W₂Mo₂STe₇, nanosheet / rev-vdW-DF2 / length of lattice vector a: 3.423 Å / b-axis length: 6.295 Å / mean distance to the closest neighbouring atom: 2.672 Å / distance between the outermost atomic planes: 11.00 Å
Cr₂OsO₆ (#136) / PBE+U / length of lattice vector a: 4.583 Å / lattice parameter c: 9.157 Å
EuErLuO₄ (#62) / PBE+U / length of lattice vector a: 10.07 Å / b-axis length: 3.363 Å / lattice parameter c: 11.82 Å
cotunnite (PbCl2) (Pnma), +1.2% biaxial strain in the (010) plane / PBEsol / length of lattice vector a: 7.631 Å / b-axis length: 4.435 Å / lattice parameter c: 9.175 Å / density: 5.950 g/cc / mean distance to the closest neighbouring atom: 2.847 Å / shortest center-to-vertex distance in the Pb coordination polyhedron: 2.830 Å; vs observed: PbCl2 (Pnma): a = 7.605 Å (compiled crystal data, on the paper's own axes); unstrained PbCl2 (cotunnite, Pnma): density = 5.8 g/cm³